First-principles data

crystal	symmetry	system	measured	functional	result
Au5Cu3	#65	Cd(Au) (site 1 of 3), site fraction 1/20	-	HSEsol	D(E) averaged from about 0.4 eV below to about 0.4 eV above EF 0.216 states/eV per atom
MgCr2O4	#141	Ni(Cr), site fraction 1/8	-	PBEsol	substitution energy E_sub 2.95 eV
NaAgIn2Te4	#121	(100) slab, 6.4 Å thick layer	-	r²SCAN	electron affinity 3.96 eV
Sn4S4Se3Te	#8	In(Sn) (site 3 of 3), site fraction 1/8	-	r²SCAN	substitution energy E_sub 0.09 eV
antiferrodistortive SrTiO3	-	Ta(Sr), site fraction 1/8	-	HSE06	substitution energy E_sub 6.68 eV
4H(a)-TaSe2	-	Mg(Ta) (site 3 of 3), site fraction 1/16	-	rev-vdW-DF2	D(E) averaged from about 0.4 eV below to about 0.4 eV above EF 0.626 states/eV per atom
Sr3Au6Zn3Al2Ga	F222	-	-	PET-OMat-S (machine-learned potential)	bulk modulus B0 63 GPa
Pd2AgGa	-	(110) slab, ~8 Å thick, outermost Ag replaced by Cu	-	BEEF-vdW	electron work function 4.78 eV
Ir6Al2B	-	(111) slab, around 9 Å in thickness, indices relative to the ordered structure's axes, outermost Al exchanged for In	-	HSE06	electron work function 5.11 eV
SrCu2Se2	P-3m1	-	-	PBEsol	volume per atom 20.3 Å³/atom
Ba3Mg4Au4	Immm	-	a = 4.479, b = 8.431, c = 15.642 Å (single crystal, single-crystal X-ray diffraction, on the paper's own axes)	r²SCAN	cell parameter a 4.447 Å; b 8.495 Å; lattice parameter c 15.77 Å; theoretical density 7.231 g/cm3; average nearest-neighbor distance 2.987 Å; mean nearest-neighbour (NN) distance of magnesium for a coordination number of 10 3.224 Å
AlNbO4	P2/c	(001) surface, 4.9 Å film	-	HSE06	average nearest-neighbor distance 1.820 Å; geometric slab thickness excluding atomic radii 4.037 Å; shortest interatomic distance 1.794 Å